DFT results

| Crystal | Symmetry | Case | Theory | Remark | Result | measured |
|---|---|---|---|---|---|---|
| Al2Cd4Sr3 | C2/m | cell parameters taken from Sr3Al2Sn4 | HISS | - | density of states N(E) averaged over approximately E_F ± 0.2 eV 0.396 states/eV per atom | - |
| Na2Rb2SeTe | Imma | - | MACE-MPA-0 (machine-learned potential) | without LO-TO splitting | highest-frequency Γ mode without LO–TO splitting 156 cm⁻¹ | - |
| GePdS2Se | C2/m | +1.5% biaxial strain parallel to (010) | rev-vdW-DF2 | - | theoretical band gap 1.00 eV | - |
| Fe2Co3PtNi2 | Pmm2 | - | OFR2 | - | magnetic moment 1.56 μB/atom | - |
| CrGa2Ir2NiTi2 | P-4m2 | - | BEEF-vdW | - | magnetic moment 0.14 μB/atom | - |
| MnPS3 (manganese thiophosphate) | C2/m | - | HSE06 hybrid DFT | - | theoretical min. direct gap 3.069 eV; highest spin magnetic moment among all atomic sites 4.461 μB | band gap = 3.0 eV (monoclinic), ordered moment = 4.43 μB (monoclinic layered, antiferromagnetic, for Mn, neutron powder diffraction) |
| RbHSe (rubidium hydroselenide) | P21/m | - | BEEF-vdW | - | polycrystalline shear wave velocity 1.297 km s⁻¹; θ_D from elastic constants 135.9 K | - |
| Cs2Cu2Cd2Se3S | Cm | +2.25% uniaxial strain along [100] | HSE06 hybrid DFT | - | V/N 30.6 Å³/atom | - |
| CuIn4Ni7 | P-6m2 | - | r2SCAN meta-GGA | - | V/N 13.8 Å³/atom | - |
| ScYAsSb | R3m | - | DFT (PBEsol) | - | C13 58.82 GPa; C33 118.5 GPa; C44 63.39 GPa; ν (Hill average) 0.262; polycrystalline P-wave velocity 4.873 km s⁻¹; polycrystalline shear wave velocity 2.768 km s⁻¹ | - |
| Cl6CoNi | R3m | - | BEEF-vdW | doubtful: it includes the strain energy of another functional's geometry | formation energy -0.61 eV/atom | - |
| GeMo2Ru2Si3 | P4mm | - | DFT-LDA | - | density of states N(E) averaged over approximately E_F ± 0.2 eV 0.616 states/eV per atom | - |
| RbNaMnF5 | Pmmm | - | vdW-DF2 | doubtful: it includes the strain energy of another functional's geometry | formation energy -2.98 eV/atom | - |
| F6GaTl | R-3 | cell parameters taken from InGaF6 | r2SCAN meta-GGA | - | average electron effective mass 0.56 mₑ | - |
| rhombohedral boron monosulfide | - | - | HSE06 hybrid DFT | doubtful: it includes the strain energy of another functional's geometry | formation energy -0.46 eV/atom | - |
| Ge3SiTa4Zr4 | Pm | - | r2SCAN meta-GGA | - | θ_D from elastic constants 386.9 K | - |